Calculated properties

Q: What does r²SCAN+rVV10 give for Pb<sub>3</sub>S<sub>4</sub>Sb<sub>2</sub>Te<sub>2</sub> (space group R-3m)?
A: The mean atomic volume is 27.9 A^3/atom.

Task: estimate the DFT-r2SCAN result for double perovskite Ba<sub>2</sub>MgO<sub>6</sub>W (space group Fm-3m).
Answer: mean atomic volume 13.3 A^3/atom
In experiments on it, the volume is 13.35 Å³/atom (diffraction).

Q: What does r²SCAN+rVV10 give for defect chalcopyrite Ga<sub>2</sub>HgSe<sub>4</sub>?
A: The mean atomic volume is 25.5 A^3/atom.

Q: What does DFT-r2SCAN give for N<sub>4</sub>PRbW (space group P6<sub>3</sub>)?
A: The mean atomic volume is 17.1 A^3/atom.

Q: What does DFT (LDA) give for BiHfNi (space group F-43m)?
A: The mean atomic volume is 19.1 A^3/atom.

Q: What does DFT-HSE06 give for Cd<sub>2</sub>LaO<sub>6</sub>Sb (space group Cm)?
A: The mean atomic volume is 13.5 A^3/atom.

Task: estimate the r²SCAN+rVV10 result for K<sub>2</sub>SiTe<sub>3</sub> (space group Cmc2<sub>1</sub>).
Answer: mean atomic volume 42.2 A^3/atom

Q: What does DFT-r2SCAN give for F<sub>10</sub>Lu<sub>2</sub>Zr (space group P2<sub>1</sub>)?
A: The mean atomic volume is 17.9 A^3/atom.